Computed values

formula & space group & case & theory & remark & result & measured \\
\hline
ilmenite-type NaMnCl$_3$ & - & - & LMBJ & - & largest spin moment on one atom 4.505 μB & - \\
LiReCl$_6$ & C2/m & - & HISS & - & largest spin moment on one atom 1.478 μB & - \\
SbRuF6 & R-3 & - & r2SCAN & - & largest spin moment on one atom 0.738 μB & - \\
RuLaBa2O6 & #2 & -0.5% biaxial strain in the (100) plane & r2SCAN & not the ground state & largest spin moment on one atom 1.817 μB; energy relative to the unstrained cell 0.418 meV/atom; mean in-plane stress, positive in tension -0.846 GPa & unstrained RuLaBa2O6 (P-1): ordered moment = 1.96 μB (powder, for Ru, neutron diffraction) \\
MnCaSe$_2$ & R$\bar{3}$m & - & r2SCAN & not the ground state & largest spin moment on one atom 4.601 μB & - \\
Cd$_2$MnO$_3$ & P6$_3$mc & - & r2SCAN & not the ground state; doubtful: two programs disagree under PBEsol & largest spin moment on one atom 4.130 μB & - \\
CsNdS$_2$ & P6$_3$/mmc & under an applied pressure of 1 GPa & SOGGA & - & largest spin moment on one atom 2.899 μB & - \\
GdPdSb & F$\bar{4}$3m & - & MVS & - & largest spin moment on one atom 6.827 μB & - \\
Cs$_2$MoF$_5$ & P4/mmm & - & TASK & not the ground state & largest spin moment on one atom 2.683 μB & - \\
FeIr$_7$ & Fm$\bar{3}$m & - & PBEsol & not the ground state & largest spin moment on one atom 2.751 μB; Poisson's ratio (Hill average) 0.240; longitudinal speed of sound in a polycrystal 5.430 km/s; transverse speed of sound in a polycrystal 3.175 km/s; elastic Debye temperature 437.1 K & - \\
LuNiF$_6$ & R$\bar{3}$ & - & r2SCAN & doubtful: the cell isn't fully relaxed & largest spin moment on one atom 2.256 μB & - \\
CaCoOS & Cmc2$_1$ & - & PBEsol+U & - & largest spin moment on one atom 2.454 μB & CaCoOS (P63mc): ordered moment = 2.72 μB (for Co, 8 K, neutron powder diffraction) \\
NiTa$_2$O$_6$ & C2/m & - & TASK & - & largest spin moment on one atom 1.761 μB & NiTa2O6 (P42/mnm): ordered moment = 1.93 μB (for Ni, at 2 K, by neutron diffraction, on a powder) \\
Li$_2$RuBr$_6$ & R$\bar{3}$ & - & optB88-vdW & - & largest spin moment on one atom 1.313 μB & - \\
Li$_3$GdAs$_2$ & P$\bar{3}$m1 & - & PBEsol+U & - & largest spin moment on one atom 6.894 μB & - \\
FrOsF$_6$ & R$\bar{3}$m & - & MN15-L & - & largest spin moment on one atom 2.508 μB & - \\
Na$_2$MoOBr$_5$ & I4mm & - & HSE06 & not the ground state & largest spin moment on one atom 0.491 μB & - \\
CuSiO$_3$ & Pmma & (001) in-plane biaxial strain of +1%, no out-of-plane cell relaxation & r²SCAN+rVV10 & not the ground state & largest spin moment on one atom 0.696 μB & - \\
Gd$_3$GaO$_6$ & R3 & - & r²SCANh & - & largest spin moment on one atom 6.944 μB; energy of mixing from Ga2O3 and Gd2O3 in the R-3c structure 67.96 meV/atom & - \\
VSnS$_2$Se$_2$ & P$\bar{3}$m1 & biaxially strained by -2% in the (0001) plane & HSE06+D3(BJ) & - & largest spin moment on one atom 1.293 μB; energy relative to the unstrained cell 8.609 meV/atom; mean in-plane stress, positive in tension -3.424 GPa & - \\
PrSeF & P4/nmm & constrained to the PrSF lattice & HSE06 & - & largest spin moment on one atom 1.939 μB & - \\
NaCuAsO4 & I-4 & - & PBEsol+U & - & largest spin moment on one atom 0.729 μB & - \\
Ba$_2$SrMn$_2$O$_8$ & R$\bar{3}$m & - & HSE06 & - & largest spin moment on one atom 1.621 μB & - \\
MnCu$_2$SnTe$_3$Se & Cm & - & HSEsol & - & largest spin moment on one atom 4.507 μB & - \\